Computed values

* Ge1 N1 O2 Y1 (space group I212121, #24): DSH computed band gap 2.68 eV
* F6 Pb1 Rh1 (space group R-3m, #166): TM computed band gap 0.00 eV
* Br1 Cl2 I1 Mn2 (space group R3m, #160), +1% uniaxial strain along [0001]: GW (G₀W₀@r²SCAN) computed band gap 3.92 eV
* C4H6N2Se3 (space group P21/c, #14): rVV10 computed band gap 2.07 eV
* Ga1 In1 Se3 Te1 Zn1 (space group P1, #1), -1.2% uniaxial strain along [100]: GGA-PBEsol computed band gap 0.99 eV
* Ga2Te5 (space group I4/m): HSE06 hybrid DFT computed band gap 1.62 eV [lab value: Ga2Te5 (I4/m): smallest direct gap 1.36 eV (film, optical absorption corrected for scattering)]
* Al1 Ni4 Ru3 (space group Pmmm, #47): r2SCAN meta-GGA computed band gap 0.00 eV
* C9H5N (space group P-1, #2), at 1 GPa: PBEsol+D3 computed band gap 2.81 eV
* Sn4S6SeTe (space group R3m): r2SCAN meta-GGA computed band gap 0.57 eV
* Ba2 Mn1 S3 (space group Pnma, #62): GGA-PBEsol (remark: not the ground state) computed band gap 0.41 eV
* Pd3 Sc2 Y1 (space group P4/mmm, #123), -0.8% biaxial strain in the (001) plane: WC computed band gap 0.00 eV
* Pb3SSe2 (space group P-3m1), +1.5% biaxial strain in the (0001) plane: PBEsol0 computed band gap 1.07 eV
* Ga1 Sb1 Se2 Te1 (space group P3m1, #156): vdW-DF3-opt2 computed band gap 0.00 eV
* Bi2 O2 Te1 (space group I4/mmm, #139), +1% uniaxial strain along [110]: TM computed band gap 0.00 eV
* FeS6F2 (space group P-1), spins alternating (010) planes: MS0 computed band gap 1.96 eV
* Al2 O3 (space group C2/m, #12): HSE06 hybrid DFT computed band gap 6.52 eV [lab value: Al2 O3 (α, R-3c): band gap 8.8 eV (direct)]
* C1 O2 (space group Cmce, #64): DD-r²SCANH computed band gap 11.82 eV
* C5 Ge7 Si4 (space group Pm, #6): vdW-DF-C09 computed band gap 0.00 eV
* Co3Al3Si (space group R-3m): HSE06 hybrid DFT computed band gap 0.00 eV
* Fe4PdPtB4 (space group P4/m), spins alternating (001) planes: HISS computed band gap 0.00 eV
* Ag2 Cs2 Se4 Zr1 (space group C222, #21), C222 order with 50% unlike pairs: r2SCAN meta-GGA computed band gap 1.83 eV
* Lu1 Ni7 O12 (space group Im-3, #204): HSE06 hybrid DFT computed band gap 0.00 eV
* Co1 Ir2 Ni1 Y2 (space group C2/m, #12): HSE06 hybrid DFT computed band gap 0.00 eV
* AlB2-type MnB2, +2.25% shear strain between [1-100] and [0001]: HSE06 hybrid DFT computed band gap 0.00 eV [lab value: unstrained MnB2 (P6/mmm): band gap 0 eV (a metal, no gap)]